DFT results

crystal	symmetry	case	method	remark	result	lab value
(10-10)-oriented trigonal Sc2Ir3Zn surface	P-3m1	11.5 Å thick film	r2SCAN+SOC	-	density of states N(E) averaged over approximately E_F ± 0.2 eV 0.466 states/eV per atom	-
(010)-oriented monoclinic ordered In1.5Ga0.5NAs surface	Cm	9.6 Å thick film	DFT (PBEsol)	-	electron affinity 4.53 eV	-
NiAs-type zirconium monotelluride	-	-	r2SCAN meta-GGA	-	cell volume per atom 24.1 Å^3/atom	volume = 22.75 Å³/atom (diffraction)
monoclinic IrPS3Se	C2/m	atomically thin sheet, 2-layer slab	rVV10	-	cleavage energy 0.40 J m⁻²	-
Ti3Ru	Fm-3m	Ta substituting for Ti (next to 4 Ru and 4 Ti), 1 in 24	DFT (PBEsol)	doubtful: the cells may be in different spin or electronic states, so their differences needn't come from the stated change	density of states N(E) averaged over approximately E_F ± 0.4 eV 1.468 states/eV per atom; net spin magnetisation per cell 0.784 μB; maximum spin magnetic moment on a single atom 0.701 μB	-
monoclinic BeZn5S3Se3	Cm	tellurium at the sulfur position (site 2 of 3), site fraction 1/9	SCAN+rVV10	doubtful: it includes the strain energy of another functional's geometry	ΔE_sub 1.35 eV	-
tetragonal ZrTi5C6	P4/mmm	-	DFT (PBEsol)	-	density of states N(E) averaged over approximately E_F ± 0.4 eV 0.161 states/eV per atom	-
CrPd3Cu3	-	(0001) thin film, approximately 11 Å thick, indexed in the unit cell of the ordered structure	DFT (PBEsol)	not the ground state	lattice parameter along the a axis 6.952 Å; mean nearest-neighbor separation 2.546 Å; thickness between the outermost atoms 8.799 Å	-
PdAu3Al	C2/m	neutral Pd vacancy, 30-atom cell	DFT-LDA	-	density of states N(E) averaged over approximately E_F ± 0.4 eV 0.314 states/eV per atom	-
tetragonal AgInGeSe4	I-4	neutral indium vacancy defect, 35-atom cell, μ_i = μ_i(pure element)	SevenNet-0 (machine-learned potential)	doubtful	formation energy E_f 2.36 eV	-
tetragonal ScPd2Ni	P4/mmm	copper at the nickel position, Cu doping level: 25%	HSE06 hybrid DFT	-	density of states N(E) averaged over approximately E_F ± 0.4 eV 0.144 states/eV per atom; spin polarisation near the Fermi level -27.15 %; net spin magnetisation per cell 1.964 μB; maximum spin magnetic moment on a single atom 0.984 μB	-
CoNi	-	(001) film, about 8 Å thick ({10-11} on the underlying hexagonal axes), with Mn for the outermost Co	DFT (PBEsol)	-	net magnetization 1.55 Bohr magnetons per atom	-
CoCu2Al2	I4mm	(110) surface, 6.3 Å film	DFT (PBEsol)	-	net magnetization 0.08 Bohr magnetons per atom	-
Sr3Mg2Cu2As4	P-3m1	Sc substituting for Mg, 1 in 8	PET-OMat-S (machine-learned potential)	-	ΔE_sub -0.44 eV	-
Ag2SnSe3	Fdd2	Mn substituting for Ag (site 1 of 3), 1 in 8	PET-OMat-S (machine-learned potential)	-	ΔE_sub -0.19 eV	-
Rb2TaF2Br4	C2/m	(110) surface, 17.8 Å film	HSE06 hybrid DFT	-	density of states N(E) averaged over approximately E_F ± 0.2 eV 0.482 states/eV per atom	-